Calculated properties

DFT (r2SCAN) run on Cu2 Th1 (P6/mmm) finished: cell volume per atom = 19 Å³ per atom [measured: volume = 19.29 Å³/atom (diffraction)]
DFT (r2SCAN) run on Ca1 Ge1 Ni1 (Pnma) finished: cell volume per atom = 20 Å³ per atom
DFT (r2SCAN) run on P4 Ru1 Si2 (Cm) finished: cell volume per atom = 16 Å³ per atom
DFT (r2SCAN) run on Fe3 Mg3 O8 (R-3m) finished: cell volume per atom = 10 Å³ per atom
DFT (r2SCAN) run on As2 Hf7 Sb4 Ti5 (Amm2) finished: cell volume per atom = 19 Å³ per atom
r2SCAN+D4 run on As1 F9 S2 (P2_1) finished: cell volume per atom = 15 Å³ per atom
r2SCAN+U+rVV10 run on Cs2 I4 Mn1 (Pnma) finished: cell volume per atom = 47 Å³ per atom
DFT (PBE) run on KI (Pm-3m) finished: cell volume per atom = 41 Å³ per atom [measured: KI (Fm-3m): volume = 43.78 Å³/atom (diffraction)]
DFT (r2SCAN) run on BaNi2Sb2 (P4/nmm) finished: cell volume per atom = 22 Å³ per atom
DFT (r2SCAN) run on Ge2 Ru2 Tl1 (I4/mmm) finished: cell volume per atom = 18 Å³ per atom
r2SCAN+rVV10 run on Fe1 La1 Si1 (P4/nmm), treated as non-magnetic finished: cell volume per atom = 20 Å³ per atom
r2SCAN+rVV10 run on NaMgP (P-62m) finished: cell volume per atom = 20 Å³ per atom